Crystal; Symmetry; System; Theory; Result; experimental value
rubidium aluminum silicide (RbAlSi); C2/m; -; r²SCAN+rVV10; average volume per atom 31.0 Å³ per atom; -
Rb3Ag(CN)2; P-3m1; -; r2SCAN; calculated energy gap 2.66 eV; -
Cs4Ge3Br12; R-3m; -; GLLB-SC; calculated GLLB-SC direct–fundamental gap difference 0.07 eV; -
Mn2OCl2; I-4m2; -; r²SCAN+U+rVV10; formation energy from the elements -1.67 eV per atom; -
La2Nb2As2O3; I4/mmm; -; r2SCAN; average volume per atom 18.3 Å³ per atom; -
potassium manganese phosphide (KMnP); P4/nmm; -; r²SCAN+rVV10; average volume per atom 22.3 Å³ per atom; volume = 22.77 Å³/atom (diffraction)
Na2Au2In intermetallic; P-3m1; -; r2SCAN; magnetization M 0.00 μB/atom; -
lithium manganese fluoride (LiMnF4); P2/c; -; r2SCAN; formation energy from the elements -2.97 eV per atom; -
cesium bismuth cadmium oxide (CsBi2CdO6); P2; non-spin-polarized; r²SCAN+rVV10; average volume per atom 20.7 Å³ per atom; -
rubidium barium chromium oxide (Rb2BaCr2O8); R-3m; -; r2SCAN; average volume per atom 16.6 Å³ per atom; -
strontium manganese oxide (Sr2Mn2O5); Pbam; -; r²SCAN+U; calculated smallest direct gap 1.97 eV; -
La2GeCl2; R-3m; -; r²SCAN+rVV10; "volumetric mass density 4.57 g/cm3; energy relative to competing phases 18 meV/atom; cohesive energy (E_coh) 5.03 eV per atom"; -